{"compound": "SnS2", "system": "sheet", "method": "PBE+D3(BJ)", "theoretical E_g^dir [eV]": 1.849}
{"compound": "CaSrO4", "space_group": "I422", "method": "DFT (r2SCAN)", "theoretical E_g^dir [eV]": 3.674}
{"compound": "RuSe2", "space_group": "Pnnm", "method": "DFT-LDA", "theoretical E_g^dir [eV]": 1.092}
{"compound": "Pb2ZrBa3O9", "space_group": "#164", "method": "hybrid DFT (HSE06)", "theoretical E_g^dir [eV]": 2.315}
{"compound": "ordered Ge0.25Si0.75", "space_group": "#187", "system": "+0.75% biaxial strain parallel to (11-20)", "method": "DFT (PBE)", "theoretical E_g^dir [eV]": 0.703}
{"compound": "1T-hafnium disulfide", "space_group": "#164", "system": "-0.8% biaxial strain parallel to (0001)", "method": "GW (G0W0 from LDA)", "theoretical E_g^dir [eV]": 2.799}
{"compound": "H2TaNbO6", "space_group": "#146", "method": "PBE0@PBE", "theoretical E_g^dir [eV]": 5.449}
{"compound": "AlGa2InO6", "space_group": "#146", "method": "revPBE+D3(BJ)", "theoretical E_g^dir [eV]": 2.865}
{"compound": "AlB2N3", "space_group": "#42", "method": "HSE06@PBE", "theoretical E_g^dir [eV]": 4.944}
{"compound": "ZrAl2SrO6", "space_group": "#123", "system": "keeping the BaAl2ZrO6 lattice", "method": "DFT (PBEsol)", "theoretical E_g^dir [eV]": 2.253}
{"compound": "HgCd2S3", "space_group": "#119", "method": "HSE06@PBE", "theoretical E_g^dir [eV]": 1.434}
{"compound": "zinc blende aluminum antimonide", "system": "+1.6% biaxial strain parallel to (001)", "method": "TPSS", "theoretical E_g^dir [eV]": 1.420, "expt.": "unstrained AlSb (F-43m): smallest direct gap = 2.2 eV (Gamma-point gap)"}
{"compound": "Mo3WS6Se2", "space_group": "#25", "system": "shear strain of +1.2% between the [100] and [001] directions", "method": "r2SCAN+D3(BJ)", "theoretical E_g^dir [eV]": 1.408}
{"compound": "zinc blende ZnS", "space_group": "F-43m", "method": "HSE06@PBE", "theoretical E_g^dir [eV]": 3.550, "expt.": "band gap = 3.68 eV (zincblende, 300 K)"}
{"compound": "tin monosulfide", "system": "nanosheet, both in-plane lattice constants changed by +1.5%", "method": "DFT-LDA", "theoretical E_g^dir [eV]": 1.272}
{"compound": "CdMgSSe", "space_group": "#156", "system": "-0.8% biaxial strain parallel to (10-10)", "method": "HSE06@PBE", "theoretical E_g^dir [eV]": 2.213}
{"compound": "4H-germanium carbide", "space_group": "#186", "method": "GFN1-xTB (tight binding)", "theoretical E_g^dir [eV]": 3.014}
{"compound": "InB3N4", "space_group": "#215", "method": "RPBE+D3", "theoretical E_g^dir [eV]": 3.437}
{"compound": "HgBe3S3Se", "space_group": "P3m1", "method": "PBE0@PBE", "theoretical E_g^dir [eV]": 2.876}
{"compound": "CsPbBr3", "space_group": "Amm2", "method": "DFT-LDA", "theoretical E_g^dir [eV]": 1.541}
{"compound": "MgZnS2", "space_group": "P-4m2", "method": "GW (G0W0 from PBE)", "theoretical E_g^dir [eV]": 3.838}
{"compound": "PtZrS4", "system": "nanosheet, uniaxially strained by +0.8% along a shortest lattice vector", "method": "revPBE", "theoretical E_g^dir [eV]": 1.086}
{"compound": "Al5YN6", "space_group": "#164", "system": "at a pressure of 12 GPa", "method": "SCAN", "theoretical E_g^dir [eV]": 1.447}
{"compound": "γ-silicon nitride", "space_group": "#227", "method": "HSEsol", "theoretical E_g^dir [eV]": 4.683, "expt.": "band gap = 4.8 eV (c (cubic))"}
{"compound": "aluminum phosphate", "space_group": "#82", "method": "GW (G0W0 from PBE)", "theoretical E_g^dir [eV]": 9.059}
{"compound": "TaVO5", "space_group": "P21/m", "method": "r2SCANh", "theoretical E_g^dir [eV]": 2.872}
{"compound": "cubic BaZrO3", "space_group": "Pm-3m", "system": "+3% biaxial strain in the (001) plane", "method": "hybrid DFT (HSE06)", "theoretical E_g^dir [eV]": 4.642, "expt.": "unstrained BaZrO3 (cubic perovskite, Pm-3m): smallest direct gap = 5.3 eV (Gamma-Gamma)"}
{"compound": "rutile HfO2", "space_group": "P42/mnm", "system": "-3% uniaxial strain along [100], other dimensions held", "method": "hybrid DFT (HSE06)", "theoretical E_g^dir [eV]": 5.833, "expt.": "unstrained HfO2 (monoclinic, P21/c): smallest direct gap = 5.61 eV (powder, 300 K, diffuse reflectance)"}
{"compound": "germanium selenide", "system": "nanosheet", "method": "DFT-LDA", "theoretical E_g^dir [eV]": 0.874}
{"compound": "Cu2HOI", "space_group": "#62", "system": "at a pressure of 16 GPa", "method": "DFT (PBE)", "theoretical E_g^dir [eV]": 0.343}
{"compound": "octalithium plumbate", "space_group": "#148", "system": "ε_[0001] = -0.8%, uniaxial", "method": "DFT (PBEsol)", "theoretical E_g^dir [eV]": 2.695}
{"compound": "AlGaAsSb", "space_group": "#156", "system": "ε_[0001] = +0.8%, uniaxial", "method": "HSE06@PBE", "theoretical E_g^dir [eV]": 0.723}